We ran non-SCC DFTB (tight binding) on Si5C3 (space group P-43m) and found that its wavenumber of the lowest-lying optical phonon at the Brillouin zone centre (negative if imaginary) is 182.6 cm-1. In the lab, ZnGeN2 (Pna21) at ambient pressure shows a band gap of 3.42 eV (powder). When ZnGeN2 (space group P-6m2) (at 3 GPa) is calculated with PBE+D3(BJ), the theoretical band gap Eg is 0.00 eV. When Hf2ZrSSe5 (space group P3m1) (+1.6% biaxial strain in the (0001) plane) is calculated with DFT (LDA), the energy difference ΔE with respect to the unstrained lattice is 5.132 meV atom⁻¹ and the avg. in-plane stress (+ = tension) is 2.247 GPa. We ran DFT (PBE) on tetragonal VIr (+1.5% biaxial strain in the (001) plane) and found that its wavenumber of the lowest-lying optical phonon at the Brillouin zone centre (negative if imaginary) is 157.0 cm-1. We ran DFT (PBE) on Ag2 Al1 Ga1 Te4 (space group I-4, #82) and found that its conduction-band effective mass is 0.07 m₀. We ran SevenNet-l3i5+D3(BJ) (machine-learned potential) on Al1 Fe2 Mn1 (space group R-3m, #166) (-1% biaxial strain in the (11-20) plane) and found that its volume per atom is 11.0 Å³ per atom. When Cd1 O2 Sn1 (space group P4mm, #99) is calculated with r²SCAN+rVV10, the conduction-band effective mass is 0.37 m₀. When Cl6 Cr1 K3 Na1 (space group R-3m, #166) (at 4 GPa) is calculated with DFT (r2SCAN), the DOS near EF (about ±0.4 eV) is 0.223 states/eV per atom, the spin polarization around the Fermi energy is 100 % and the maximum local spin moment is 3.758 μ_B. We ran DFT (PBE) on Gd1 La1 O6 V2 (space group P4/mmm, #123) (remark: not the ground state) and found that its lattice constant a is 3.875 angstrom, its length of lattice vector c is 7.731 angstrom, its ρ is 7.069 g/cm^3, its average nearest-neighbor distance is 2.090 angstrom, its shortest bond length from O to its first coordination sphere is 1.910 angstrom and its largest O–ligand distance in the first coordination shell is 1.955 angstrom. When C6 Ta5 Ti1 (space group C2/m, #12) (-2.4% biaxial strain in the (001) plane) is calculated with DFT (PBEsol), the largest Ti–ligand distance in the first coordination shell is 2.183 angstrom and the out-of-plane strain normal to (001) is 1.656 %. When Fe1 Rb1 Te2 (space group C2/c, #15) (+0.75% biaxial strain in the (100) plane) is calculated with DFT (PBE), the theoretical band gap Eg is 0.30 eV. When Tl6TaNbO8 (space group Amm2) is calculated with DFT (PBE), the mh* (harmonic average over directions) is 0.605 m₀. When Lu1 Na1 O2 (space group R-3m, #166) is calculated with PBE+U, the volume per atom is 13.6 Å³ per atom. When Mo2 S3 Se1 (space group P3m1, #156) (-0.8% biaxial strain in the (0001) plane) is calculated with GFN1-xTB (tight binding) (remark: doubtful: it relaxed to a cell whose proportions differ from the given one's by over 8%), the mh* (harmonic average over directions) is 1.235 m₀, the energy difference ΔE with respect to the unstrained lattice is 1.338 meV atom⁻¹ and the avg. in-plane stress (+ = tension) is -1.474 GPa. We ran DFT (PBEsol) on Nb2 P3 Ta1 (space group Immm, #71) and found that its DOS near EF (about ±0.2 eV) is 0.639 states/eV per atom. When As1 F1 Li1 N1 (space group R3m, #160) is calculated with PBE+D3(BJ), the mh* (harmonic average over directions) is 1.460 m₀, the elastic stiffness coefficient c11 is 155.4 GPa, the elastic stiffness coefficient c12 is 84.37 GPa, the elastic stiffness coefficient c13 is 4.31 GPa and the elastic stiffness coefficient c33 is 35.89 GPa. When Cs2NaYCl6 (space group Fm-3m) (at 1.5 GPa) is calculated with GLLB-SC, the conduction-band effective mass is 1.21 m₀. We ran BLYP on Al1 O6 V3 (space group R3, #146) and found that its DOS near EF (about ±0.2 eV) is 0.680 states/eV per atom, its spin polarization around the Fermi energy is 99.94 % and its maximum local spin moment is 1.855 μ_B. When Ga2 In1 N3 (space group I-4m2, #119) is calculated with DFT (PBEsol), the theoretical band gap Eg is 0.65 eV. We ran PBEsol0 on Ce2 O8 P1 Ta1 (space group Cm, #8) and found that its maximum local spin moment is 0.936 μ_B. We ran hybrid DFT (HSE06) on SrZrO3 (space group R3m) and found that its theoretical minimum direct band gap is 5.523 eV. When AuAlTe2 (space group P-3m1) is calculated with DFT (r2SCAN) (remark: without LO-TO splitting), the highest-frequency Γ mode without LO–TO splitting is 236 cm-1. When Ag1 Br5 Li4 (space group I4/mmm, #139) is calculated with DFT (PBEsol), the mh* (harmonic average over directions) is 0.508 m₀. We ran DFT (LDA) on Ga1 N8 Sc1 Y6 (space group C2/m, #12) and found that its ΔEf is -1.90 eV per atom.